Calculated properties

Q: What does r2SCAN+D3(BJ) give for a nanosheet of hexagonal ordered InSe₀.₅S₀.₅ (space group P6₃mc, No. 186) (2 monolayers)?
A: The hole mass (harmonic mean over directions) is 4.992 m_e.

Q: What does DFT (r2SCAN) give for orthorhombic Sn₂RbBr₅ (space group Fmmm, No. 69)?
A: The calculated widest gap near the Fermi level is 2.636 eV and the calculated gap between filled and empty levels is 2.636 eV.
Experiment gives Sn2RbBr5 (I4/mcm) an optical gap of 3.08 eV (powder, 295 K, diffuse reflectance).

Task: estimate the vdW-DF3-opt2 result for trigonal Al₂CuAg (space group P3m1, No. 156).
Answer: density of states within about 0.4 eV of the Fermi level 0.301 states/eV per atom

Task: estimate the MACE-MPA-0 (machine-learned potential) result for a neutral Co antisite on the Zn site (Co(Zn)) in rhombohedral Zn₃CoMg₂ (space group R3̄m, No. 166) (24-atom simulation cell, with respect to the elemental phases).
Answer: formation energy 0.2 eV